Experimentally, unstrained SrTiO3 (Pm-3m) has a volume of 11.91 Å³/atom (diffraction). rigid-ion Morse (force field) predicts that cubic strontium titanium oxide (under uniaxial strain of -1% in the [001] direction) has a volume per atom of 12 Å^3/atom.